Compound & Symmetry & Case & Functional & Theoretical lowest direct bandgap [eV] & observed \\
\hline
orthorhombic tridymite (silicon dioxide) & C222$_{1}$, #20 & (110) surface, 8.7 Å thin film & HSE06@PBE & 7.175 & bulk SiO2 (P42/mnm): optical gap = 8.75 eV (single crystal, 290 K, optical absorption threshold) \\
aluminium arsenide & - & (110) surface, 12.2 Å thin film & HSE06@PBE & 2.305 & bulk AlAs (F-43m): smallest direct gap = 3.02 eV (at room temperature) \\
YSc2In2N5 & C2/m & - & r²SCAN & 1.914 & - \\
monoclinic gallium sesquisulfide & - & (010) surface, 12.8 Å thin film & HSE06@PBE & 2.774 & bulk Ga2S3 (Cc): band gap = 2.8 eV \\
MoWO$_{6}$ & Pm, #6 & nanosheet, number of layers: 2 & r²SCAN & 2.007 & - \\
ilmenite-type magnesium metastannate & R-3, #148 & (0001) surface, 18.6 Å thin film & HSE06@PBE & 4.825 & - \\
NaBiO2 & C2/c & (001) surface, 7.2 Å film & HSE06@PBE & 2.205 & - \\
AlScN$_{2}$ & P4/mmm, #123 & (110) surface, 6.4 Å thin film & LDA & 1.241 & - \\